First-principles data

1. rock-salt mercuric telluride (Fm-3m, no. 225): PET-MAD-S 1.6 (machine-learned potential) Voigt–Reuss–Hill shear modulus 18.89 GPa, Hill-averaged Young's modulus 50.55 GPa, C11 72.58 GPa, C12 41.73 GPa, C44 21.63 GPa, ν_VRH 0.338; vs expt.: HgTe (F-43m): shear modulus 14.6 GPa (290 K, Hill average from single-crystal stiffnesses), Young's modulus 39.4 GPa (290 K, Hill average from single-crystal stiffnesses), Poisson's ratio 0.344 (isotropic average of measured elastic constants)
2. In3Ga3WO12 (R3), neutral Ga vacancy, 38-atom cell: DD-r2SCANH calculated largest gap near E_F 3.002 eV, calculated gap between the highest occupied and lowest unoccupied levels 3.002 eV, cell spin magnetic moment 3 Bohr magnetons, largest atomic spin magnetic moment 1.023 Bohr magnetons
3. Mn3Ni (I4/mmm, no. 139): PBEsol+SOC (remark: doubtful) total magnetic moment per atom 0.32 μB/atom
4. La3Ru2Sn7 (P2/m, no. 10), La_i⁰, 24-atom cell: r2SCAN meta-GGA mean density of states in a window of roughly ±0.4 eV centred on E_F 0.518 states/eV per atom
5. HfZr3C2 (P-3m1, no. 164), P_C (next to 6 Zr), 1 in 12: SG4 (remark: doubtful: the average over energy may be far from the value at the Fermi level itself, and can even change the other way) mean density of states in a window of roughly ±0.4 eV centred on E_F 0.815 states/eV per atom
6. InAsS3, V_S⁰ (next to 1 As and 2 In) in a sheet, 20-atom cell, from the pure elements: SCAN (remark: doubtful: it includes the strain energy of another functional's geometry) ΔE_f 1.70 eV
7. MnCo2Al3 (P4/mmm, no. 123): PBEsol+DMFT max. long-lived d moment (PM state) 1.985 Bohr magnetons, largest unscreened (instantaneous) d-shell local moment 2.580 Bohr magnetons
8. HgPH3 (P2_1/m, no. 11): r2SCAN+rVV10 optical absorption threshold at 10 per micron 2.644 eV, reflectance at 589 nm 19.37 %, n at 589 nm 2.572, absorption index k at 589 nm 0.000, n at 193 nm 1.353, absorption index k at 193 nm 0.922
9. Pd6Bi5AsSb2 (P1, no. 1), close pair: MS-B86bl (remark: doubtful: it includes the strain energy of another functional's geometry) pair interaction energy (negative = attractive) -0.382 eV
10. Au3Cu (P6_3/mmc, no. 194): HSE06 hybrid DFT calculated band gap 0.00 eV; vs expt.: Au3Cu (ordered L1_2, Pm-3m): band gap 0 eV (metallic, no gap)
11. orthorhombic antimony sulfide, Na_Sb (3-fold site), 1 in 16: r2SCAN+rVV10+SOC (remark: doubtful: it includes the strain energy of another functional's geometry) energy of substitution -0.03 eV
12. Sc2CuGa3 (P3m1, no. 156), (11-20)-oriented surface, 8.4 Å film: DFT (PBEsol) work function 4.28 eV
13. Zr2Nb2WC5 (Cm, no. 8), V_Zr⁰ (site 1 of 2), 30-atom cell, from the pure elements: DFT-LDA (remark: doubtful: it includes the strain energy of another functional's geometry) ΔE_f 7.27 eV
14. BaCoF6 (R-3m), (11-20) surface, 7.3 Å film: DFT (PBEsol) mean density of states in a window of roughly ±0.2 eV centred on E_F 0.882 states/eV per atom, spin polarisation in the vicinity of the Fermi level -99.98 %, largest atomic spin magnetic moment 0.750 Bohr magnetons
15. K4PbF6 (R-3c, no. 167), Cu_i⁰, 44-atom cell, from the pure elements: MACE-MPA-0 (machine-learned potential) (remark: doubtful: the cell, or its vacuum, may be too small for this result) ΔE_f 1.39 eV
16. Mg2HgZnTe4 (P-4m2, no. 115), Ga_Zn, 1 in 4: r2SCAN+D3(BJ)-ATM (remark: doubtful) energy of substitution 0.94 eV
17. Hf2Sb (I4/mmm, no. 139), Si_Sb, 1 in 16: r2SCAN meta-GGA a 3.681 Å, c lattice constant 9.523 Å, average bond length at the dopant site (10 nearest neighbors) 3.001 Å, per-atom volume change ΔV/V_0 -0.769 %
18. WRu2Pt (P4/mmm, no. 123), Ru_Pt⁰, 32-atom cell: DFT (PBEsol) mean density of states in a window of roughly ±0.4 eV centred on E_F 0.614 states/eV per atom
19. gadolinium ditelluride (P4/nmm, no. 129), (100)-oriented surface, 8.8 Å film: r2SCAN meta-GGA largest atomic spin magnetic moment 6.795 Bohr magnetons
20. Zn4TeSe3 (R-3m, no. 166): r2SCAN+D3(BJ) electron effective mass 0.22 m₀
21. Ca3CuIn3Si2 (P-62m, no. 189): HSE06 hybrid DFT calculated band gap 0.00 eV
22. HfZrNi2Ge4 (P4mm, no. 99), W_Zr, 1 in 4: MACE-MPA-0 (machine-learned potential) energy of substitution 2.73 eV
23. LuCo3B2 (P6/mmm, no. 191), Zr_Lu, 1 in 6: PET-OMat-S (machine-learned potential) energy of substitution -0.24 eV
24. hafnium trisulfide (P2_1/m, no. 11), Rh_Hf, 1 in 8: r2SCAN+D3(BJ) a 5.020 Å, unit cell dimension b 3.620 Å, c lattice constant 9.103 Å, average bond length at the dopant site (8 nearest neighbors) 2.678 Å, per-atom volume change ΔV/V_0 0.884 %